{"formula": "intermetallic In3Ni2", "sg": "No. 164", "xc": "DFT (PBEsol)", "near-Fermi-level density of states (DOS, window half-width ≈ 0.2 eV) [states/eV per atom]": 0.345}
{"formula": "sodium copper selenide (NaCuSe)", "sg": "No. 129", "xc": "PBEsol+D3(BJ)", "mean atomic volume [A^3/atom]": 17, "experimental value": "volume = 19.11 Å³/atom (diffraction)"}
{"formula": "chalcopyrite As2CdGe", "xc": "DFT (PBEsol)", "calculated band gap [eV]": 0.0, "experimental value": "band gap = 0.53 eV"}
{"formula": "GeO2", "sg": "No. 180", "case": "at 6 GPa", "xc": "PET-OMAD-S (machine-learned potential)", "mean atomic volume [A^3/atom]": 15, "experimental value": "GeO2 (P42/mnm) at ambient pressure: volume = 9.21 Å³/atom (diffraction)"}
{"formula": "ordered Mg0.25Zn0.75O", "sg": "No. 121", "case": "(100) in-plane biaxial strain of +1.5%", "xc": "HSE06@PBE", "calculated Eg^dir [eV]": 2.904, "experimental value": "Mg0.25Zn0.75O (alloy, wurtzite, P63mc): band gap = 3.8 eV (film, 300 K, optical absorption)"}
{"formula": "cadmium aluminum gallium sulfide (CdAlGaS4)", "sg": "No. 82", "case": "(110) in-plane biaxial strain of -1%", "xc": "DFT (PBEsol)", "remark": "doubtful", "minimum distance from Ga to its nearest neighbors [Å]": 2.297, "longest Ga–neighbour distance in the first coordination sphere [Å]": 2.303}
{"formula": "ordered Cd0.5Hg0.5Se", "sg": "No. 115", "xc": "r2SCAN+D3(BJ)", "mean atomic volume [A^3/atom]": 29}
{"formula": "zinc magnesium gallium germanide (ZnMgGa2Ge2)", "sg": "No. 156", "case": "at the lattice parameters of LiMgGa2Ge2", "xc": "DFT (PBEsol)", "mean nearest-neighbour (NN) spacing [Å]": 2.668, "Zn-site bond length averaged over the 14 nearest neighbours [Å]": 3.051}